DFT results

## Mg17Zn11Al (No. 8)
DFT (r2SCAN) results
volume: 18.3 Å³/atom

## DyPo (Fm-3m)
r2SCAN+rVV10 results
volume: 30.8 Å³/atom
measured: volume 29.99 Å³/atom (diffraction)